Calculated properties

1. FeB (Cmcm): r²SCAN (remark: without LO-TO splitting) highest zone-center phonon 817 cm-1
2. Rb4AuI3 (#65), 6 GPa: r²SCAN (remark: without LO-TO splitting) highest zone-center phonon 152 cm-1
3. ordered MgS0.8Te0.2 (#119): LDA (remark: without LO-TO splitting) highest zone-center phonon 387 cm-1
4. Al7As2Sb5 (R3m): r²SCAN (remark: without LO-TO splitting) highest zone-center phonon 366 cm-1
5. Cu3Au-type PtNi3, under biaxial strain of -2% in the (110) plane: r²SCAN (remark: without LO-TO splitting) highest zone-center phonon 287 cm-1
6. Ba4O3F (#221): PBEsol (remark: without LO-TO splitting) highest zone-center phonon 229 cm-1
7. ilmenite NiTiO3 (R-3), -1% uniaxial strain along [0001]: SevenNet-l3i5 (machine-learned potential) (remark: not the ground state; without LO-TO splitting) highest zone-center phonon 661 cm-1 [experiment: unstrained NiTiO3 (R-3): highest zone-centre phonon = 705 cm⁻¹ (powder, Raman spectroscopy)]
8. CoNi3 (#166), under biaxial strain of +2.4% in the (0001) plane: MACE-MPA-0 (machine-learned potential) (remark: without LO-TO splitting) highest zone-center phonon 266 cm-1
9. MgCdZn2TeSe3 (Cm), +0.75% shear strain between [010] and [001]: PBEsol (remark: without LO-TO splitting) highest zone-center phonon 293 cm-1
10. TiIrPt2 (#123): PBEsol (remark: without LO-TO splitting) highest zone-center phonon 208 cm-1
11. copper trifluoride (#12), under biaxial strain of -2.4% in the (001) plane, other dimensions fixed: HSE06+D3(BJ) (remark: without LO-TO splitting) highest zone-center phonon 543 cm-1
12. BaNiAs2 (Cmcm): SevenNet-l3i5 (machine-learned potential) (remark: without LO-TO splitting) highest zone-center phonon 200 cm-1
13. ordered Zn0.5Hg0.5Se0.5Te0.5 (#156), under biaxial strain of -1.5% in the (001) plane: r²SCAN (remark: without LO-TO splitting) highest zone-center phonon 216 cm-1
14. Li2ZrI6 (#148): LDA (remark: without LO-TO splitting) highest zone-center phonon 287 cm-1
15. YPd2Al3 (#191), under biaxial strain of -1.5% in the (10-10) plane: HISS (remark: without LO-TO splitting) highest zone-center phonon 460 cm-1
16. tin ditelluride (#166): LDA (remark: without LO-TO splitting) highest zone-center phonon 166 cm-1